Calculated properties

crystal & space group & system & theory & remark & result & lab value \\
\hline
LiCa3OsO6 & R-3c & - & r²SCAN, corrected for spin-orbit coupling & - & formation energy -2.52 eV per atom & - \\
stannite-type copper cadmium tin selenide & - & - & RPBE & - & formation energy -0.34 eV per atom & - \\
cubic boron arsenide & - & single point on the r2SCAN geometry & G0W0@r²SCAN, plus r²SCAN's shift by spin-orbit coupling & - & theoretical minimum direct band gap 4.09 eV & smallest direct gap 4.12 eV (zinc blende, 300 K, spectroscopic ellipsometry) \\
inverse spinel magnesium ferrite & #74 & - & PBE+D3 & D3 may have made this false & K_0 162 GPa & MgFe2O4 (inverse spinel, Fd-3m): bulk modulus 182 GPa (powder) \\
orthorhombic LuFeO3 & #62 & based on the r²SCAN + U crystal structure & r²SCAN0 & - & theoretical minimum direct band gap 5.20 eV & optical gap 2.06 eV (orthorhombic perovskite, powder, direct-transition Tauc fit, UV-vis absorbance) \\
spinel zinc gallate & #227 & - & PBEsol & - & stiffness matrix element C33 257 GPa; stiffness matrix element C44 111 GPa; stiffness matrix element C66 111 GPa & - \\
zirconium tungstate & #198 & - & HSE06 & - & a-axis lattice constant 9.188 Å & a = 9.155 Å (302 K, diffraction) \\
molybdite (molybdenum trioxide) & - & r2SCAN+rVV10 optimized structure & G0W0 and the Bethe-Salpeter equation, for the lowest exciton, which may be dark or indirect & estimated for the indirect exciton, with the direct one at 3.65 eV & theoretical optical bandgap (E_g^opt) 2.68 eV & band gap 3.05 eV (orthorhombic layer structure, Pbnm, 298 K) \\
SiS2-type beryllium bromide & - & - & SCAN & - & formation energy -1.15 eV per atom & formation enthalpy -1.28 eV/atom (298 K) \\
gamma-Ni31Si12 & - & - & revPBE+D3 & - & mean atomic volume 10.4 Å3/atom & volume 11.01 Å³/atom (diffraction) \\
zinc-blende indium antimonide & #216 & - & r²SCAN+D4 & without LO-TO splitting & highest-frequency Γ mode without LO–TO splitting 176 1/cm & highest zone-centre phonon 179.6 cm⁻¹ (zincblende, 300 K, polarized micro-Raman) \\
CsCeCdSe3 & #63 & - & HSE06 & in its own antiferromagnetic order & net spin moment 0.00 Bohr magnetons per atom & - \\
Ag8GeS6 & #33 & - & PBE0 & - & theoretical minimum direct band gap 2.19 eV & band gap 1.4 eV (single crystal) \\
CsCu2I3 & #63 & - & r2SCAN & - & mean atomic volume 36.0 Å3/atom & volume 34.94 Å³/atom (diffraction) \\
Ba2TbNbO6 & #87 & structure relaxed with r2SCAN+D4 & r2SCAN & of the electrons alone, at long wavelengths & refr. index 2.11; double refraction 0.0145 & - \\
Y5Sn3 & P63/mcm & - & rVV10 & - & a-axis lattice constant 9.005 Å; lattice parameter c 6.586 Å & a = 8.902, c = 6.536 Å (diffraction) \\